Computed values

At the DFT-HSE06 level, Cs2LiAlCl6 (Fm-3m) shows a computed smallest direct gap of 5.294 eV.
According to r2SCAN+D4+SOC, tetragonal Sr₂Ca₂SbBiO (I4mm) (under uniaxial strain of +2% in the [001] direction, other dimensions fixed) has a computed smallest direct gap of 0.850 eV.
At the TASK level, tetragonal ordered Ga₀.₂Al₀.₈As (I4̄m2) shows a computed smallest direct gap of 2.435 eV.
At the DFT-PBEsol level, Al5P4Sb (I-4) (-4.5% biaxial strain in the (001) plane, other dimensions held) shows a computed smallest direct gap of 1.161 eV.
According to SCAN0, Cu2CdIn2Se5 (Cm) has a computed smallest direct gap of 1.376 eV.
According to DFT-HSE06, tetragonal CdZnSn₂As₄ (cadmium zinc tin arsenide) (I4̄) (at a pressure of 4.5 GPa) has a computed smallest direct gap of 0.767 eV.
At the DD-RSH-CAM level, tetragonal strontium titanate (I4/mcm) (applied [110]–[001] shear of +2.4%) shows a computed smallest direct gap of 4.386 eV. Measurements on unstrained SrTiO3 (perovskite, I4/mcm) find a band gap of 3.26 eV (single crystal, 3 K, optical absorption).
According to r2SCAN+SOC, trigonal NaInTiF₆ (sodium indium titanium fluoride) (P312) has a computed smallest direct gap of 2.681 eV.
According to ωB97X, orthorhombic TiSnSe₄ (titanium tin selenide) (P222₁) has a computed smallest direct gap of 6.456 eV.
According to B3LYP, SrPb4Se5 (Immm) (on the lattice of SrSn4Se5) has a computed smallest direct gap of 1.726 eV.
According to GW (G₀W₀@r2SCAN), trigonal Sb₄Se₄BrCl₃ (P3m1) (-2.4% axial strain in the [11̄00] direction) has a computed smallest direct gap of 1.638 eV.
At the DFT-r2SCAN level, Cs2HfF6 (Fm-3m) shows a computed smallest direct gap of 8.352 eV.
According to DFT-PBEsol, tetragonal LuSb₂O₄Cl (P4/mmm) has a computed smallest direct gap of 1.349 eV.
At the PBEsol+D3(BJ)+SOC level, cubic CaCdSi (calcium cadmium silicide) (F4̄3m) (at the lattice parameters of CaMgSi) shows a computed smallest direct gap of 0.678 eV.
According to HLE17, rhombohedral PbAs₂S₄ (R3̄m) has a computed smallest direct gap of 1.286 eV.
At the DFT-PBEsol level, Na2AlI3 (Immm) shows a computed smallest direct gap of 1.643 eV.
At the DFT-HSE06 level, trigonal Sc₂AlF₉ (scandium aluminum fluoride) (P3̄m1) shows a computed smallest direct gap of 8.981 eV.
According to WC, antiperovskite Ca3NBi (Pm-3m) (at 0.5 GPa) has a computed smallest direct gap of 0.316 eV.
According to evGW0@r2SCAN, weberite-type La3TaO7 (Cmcm) (-1% uniaxial strain along [100]) has a computed smallest direct gap of 5.730 eV. As measured, unstrained La3TaO7 (orthorhombic weberite, Cmcm) has a band gap of 4.6 eV.
At the DFT-HSE06 level, tetragonal HgBeGeS₄ (I4̄) shows a computed smallest direct gap of 2.643 eV.
At the DFT-PBEsol level, AlN (F-43m) (+3% biaxial strain in the (001) plane, other dimensions held) shows a computed smallest direct gap of 3.486 eV. Experiment gives AlN (F-43m) a smallest direct gap of 5.93 eV (film, spectroscopic ellipsometry).
At the DFT-HSE06 level, rhombohedral Cd₄SSe₂Te (R3m) shows a computed smallest direct gap of 0.836 eV.
At the GLLB-SC level, orthorhombic ordered In₀.₂₅Ga₀.₇₅N (Amm2) (+1% (001) biaxial strain) shows a computed smallest direct gap of 1.659 eV. As measured, In0.25Ga0.75N (alloy, P63mc) has a band gap of 2.55 eV (film, 105 nm, 295 K, optical transmission).
According to PBE0, rhombohedral Cs₃K₂AgSb₂ (cesium potassium silver antimonide) (R3̄m) has a computed smallest direct gap of 2.577 eV.
At the CAM-B3LYP level, Sr3Ag2Mg2P4 (P-3m1) (+2% biaxial strain in the (10-10) plane) shows a computed smallest direct gap of 3.557 eV, an energy relative to the unstrained cell of 6.372 meV/atom and a mean in-plane stress, positive in tension of 2.311 GPa.
At the LAK level, AlBN2 (P-4m2) shows a computed smallest direct gap of 4.048 eV.
According to DD-r2SCANH, orthorhombic BaZrF₆ (barium hexafluorozirconate) (Cmme) ((001)-plane biaxial strain: +3%, cell clamped out of plane) has a computed smallest direct gap of 11.88 eV.
According to HISS, monoclinic CaTl₂I₄ (calcium thallium iodide) (C2/m) (-3.6% axial strain in the [010] direction) has a computed smallest direct gap of 3.838 eV.
At the r2SCAN+D3(BJ)-ATM level, Th2NAsO (P3m1) (+1% biaxial strain in the (0001) plane) shows a computed smallest direct gap of 1.473 eV.
At the HSE06+SOC level, trigonal Pt₂TiS₅Se (P3m1) shows a computed smallest direct gap of 0.756 eV.
According to DFT-HSE06, rhombohedral CaAl₂Sb₂ (calcium aluminum antimonide) (R3̄m) (at the lattice parameters of CaAl₂As₂) has a computed smallest direct gap of 1.941 eV.
According to DFT-HSE06, tetragonal LaLiOS (P4/nmm) has a computed smallest direct gap of 4.195 eV.